SnAl2GeO6 (R3)
functional: PBEsol
a: 5.103 Å
lattice parameter c: 13.63 Å
calculated density: 5.531 g cm⁻³
average nearest-neighbor distance: 1.939 Å

barium strontium ruthenium oxide BaSrRu2O6 (Fm-3m, cubic), under 7.5 GPa
functional: PBE
a: 7.892 Å
calculated density: 7.068 g cm⁻³
average nearest-neighbor distance: 2.136 Å
mean Ru-site bond distance (CN = 6): 1.973 Å

scandium cobalt silicide ScCo4Si2 (P42/mnm, tetragonal)
functional: PBE
a: 6.972 Å
lattice parameter c: 3.592 Å

manganese platinum nickel nitride Mn6PtNiN2 (P4/mmm, tetragonal), (001) in-plane biaxial strain of +2.4%
functional: LDA
a: 3.751 Å
lattice parameter c: 7.237 Å
calculated density: 9.968 g cm⁻³
average nearest-neighbor distance: 1.993 Å
distance from nitrogen to the closest atom in its first coordination shell: 1.796 Å
longest N–neighbour distance in the first coordination sphere: 1.876 Å

Ti3Co2NiSi3 (Amm2), +1.5% uniaxial strain along [100]
functional: PBEsol
a: 3.723 Å
b: 10.27 Å
lattice parameter c: 5.980 Å
calculated density: 5.872 g cm⁻³
average nearest-neighbor distance: 2.391 Å
distance from titanium to the closest atom in its first coordination shell: 2.554 Å

perovskite MgGeO3 (Pnma, orthorhombic), (001) in-plane biaxial strain of -0.5%
functional: PBEsol
a: 5.117 Å
b: 7.214 Å
lattice parameter c: 4.980 Å
calculated density: 5.236 g cm⁻³
average nearest-neighbor distance: 1.922 Å
distance from magnesium to the closest atom in its first coordination shell: 2.036 Å
measured: unstrained MgGeO3 (ilmenite, R-3): density = 4.97 g/cm³

In3Cu5O4 (C2), +1% biaxial strain in the (001) plane
functional: r²SCAN
a: 6.193 Å
b: 7.423 Å
lattice parameter c: 8.747 Å
calculated density: 6.040 g cm⁻³
average nearest-neighbor distance: 1.950 Å
distance from oxygen to the closest atom in its first coordination shell: 1.815 Å

L12 Fe3Ga, spin-polarized, FM
functional: PBE
a: 3.669 Å
calculated density: 7.975 g cm⁻³
average nearest-neighbor distance: 2.595 Å
measured: Fe3Ga (Pm-3m): a = 3.679 Å (diffraction)

Au-Cu-Sn compound AuCuSn2 (Imm2, orthorhombic)
functional: PBEsol
a: 4.272 Å
b: 10.49 Å
lattice parameter c: 7.300 Å
calculated density: 10.11 g cm⁻³
average nearest-neighbor distance: 2.641 Å
distance from copper to the closest atom in its first coordination shell: 2.473 Å

Gd2AuGa7 (P4mm)
functional: PBE+U
a: 4.295 Å
lattice parameter c: 10.88 Å

Ni4SiGe3 (Pm, monoclinic)
functional: PBE
a: 5.350 Å
b: 3.444 Å
lattice parameter c: 5.798 Å
calculated density: 7.472 g cm⁻³
average nearest-neighbor distance: 2.337 Å
conventional-cell β: 90.00 degrees

lead zirconium titanium oxide Pb2ZrTiO6 (R3m, rhombohedral)
functional: PBEsol
a: 5.707 Å
lattice parameter c: 14.17 Å
calculated density: 8.097 g cm⁻³
average nearest-neighbor distance: 2.057 Å